Simulation summary

cubic PdZnSc2 in Fm-3m; PET-MAD-S 1.6 (machine-learned potential); lowest zone-center optical phonon frequency (negative if imaginary) 73.07 cm⁻¹
tetragonal ordered In0.2Al0.8P0.6As0.4 in I-4m2; PBEsol; ΔE_f -0.45 eV per atom
SrAuSb in P-6m2; PET-MAD-S 1.6 (machine-learned potential); mean atomic volume 28.3 Å³ per atom [measured: SrAuSb (P63/mmc): volume = 27.40 Å³/atom (diffraction)]
InAl in Cmcm; PET-OMAD-S (machine-learned potential); mean atomic volume 21.1 Å³ per atom
cubic CoMn3 in Pm-3m; PET-OMat-S (machine-learned potential); ΔE_f -0.08 eV per atom
orthorhombic Ga6CdZn2W3 in Fmmm; r2SCAN+SOC (remark: doubtful: it includes the strain energy of another functional's geometry); ΔE_f 0.16 eV per atom
rhombohedral GaTi2C in R3m; MACE-MPA-0 (machine-learned potential) (remark: without LO-TO splitting); highest-frequency Γ mode without LO–TO splitting 538 cm⁻¹
tetragonal ordered Hf0.5Zr1.5Cu in P4mm; PBEsol; bulk modulus 122 GPa
monoclinic ordered Rb0.5Na0.5GeH3 in Pm; PET-OMat-S (machine-learned potential) (remark: doubtful: it relaxed to a cell whose proportions differ from the given one's by over 8%); bulk modulus 9 GPa
LaAg2Al in Fm-3m; HSE06; calculated band gap 0.00 eV
monoclinic ordered HgAl1.5Ga0.5Se2 in Cm; PBEsol; mean atomic volume 26.7 Å³ per atom
φ-AgIn2 in I4/mcm, -2% biaxial strain in the (001) plane; r2SCAN; near-Fermi-level density of states (DOS, window half-width ≈ 0.2 eV) 0.363 states/eV per atom; ⟨σ_∥⟩ (tension positive) -2.125 GPa
rhombohedral PtBa2Se in R-3m; r2SCAN; ΔE_f -1.56 eV per atom
tetragonal PbHf4GeAs6 in I-42m; rMS-RPBEl; near-Fermi-level density of states (DOS, window half-width ≈ 0.4 eV) 0.391 states/eV per atom
hexagonal AlHf4B2Te in P-6m2; LAK; ΔE_f -0.54 eV per atom
rhombohedral Y3N2 in R-3m; HSE06; near-Fermi-level density of states (DOS, window half-width ≈ 0.2 eV) 0.428 states/eV per atom